Q: What does DFT-r2SCAN give for the barium bismuth iridium oxide Ba2BiIrO6 [R-3, no. 148]?
A: The volume is 15.3 Å³/atom.

Q: What does DFT-HSE06 give for the samarium copper oxide SmCuO2 [R-3m, no. 166]?
A: The volume is 16.5 Å³/atom.
In experiments on SmCuO2 (R-3m), the volume is 16.51 Å³/atom (diffraction).

Task: estimate the r2SCAN+rVV10 result for the silver zinc indium sulfide AgZn2InS4 [I-4, no. 82].
Answer: volume 21.6 Å³/atom

Q: What does DFT-r2SCAN give for the sodium copper antimonide NaCu3Sb2 [P-3m1, no. 164]?
A: The volume is 20.4 Å³/atom.

Task: estimate the r2SCANh result for Be7Sn8GeAs16 [I-4, no. 82].
Answer: volume 22.7 Å³/atom

Q: What does r2SCAN+rVV10 give for Bi2OS2 [P4/nmm, no. 129]?
A: The volume is 21.7 Å³/atom.

Q: What does r2SCAN+rVV10 give for the promethium thallium telluride Pm2TlTe [Cmcm, no. 63]?
A: The volume is 30.5 Å³/atom.

Q: What does DFT-PBEsol give for V64Si31C32Sb [P-6m2, no. 187]?
A: The volume is 11.1 Å³/atom.

Task: estimate the DFT-r2SCAN result for Mg56Si7N48Te [F222, no. 22].
Answer: volume 11.5 Å³/atom

Q: What does DFT-r2SCAN give for the scandium hafnium nitride ScHf5N5 [C2/m, no. 12]?
A: The volume is 12.5 Å³/atom.

Task: estimate the r2SCAN+rVV10 result for ordered Hf0.25Ti0.75N [Cmmm, no. 65].
Answer: volume 10.0 Å³/atom

Q: What does DFT-r2SCAN give for the Ni-Cu-Ga compound Ni3CuGa [Pnma, no. 62]?
A: The volume is 11.1 Å³/atom.

Task: estimate the DFT-r2SCAN result for the strontium thulium oxide SrTm2O4 [Pnma, no. 62].
Answer: volume 14.0 Å³/atom
Measurements on it find a volume of 14.26 Å³/atom (diffraction).

Task: estimate the r2SCAN+rVV10 result for the holmium zirconium oxide Ho4Zr3O12 [P-1, no. 2].
Answer: volume 12.9 Å³/atom

Q: What does DFT-r2SCAN give for Nb5N6 [P63/mcm]?
A: The volume is 11.1 Å³/atom.
In experiments on it, the volume is 11.02 Å³/atom (diffraction).

Task: estimate the r2SCAN+rVV10 result for the Ca-Au-Bi compound Ca3Au2Bi2 [Cmmm, no. 65].
Answer: volume 26.4 Å³/atom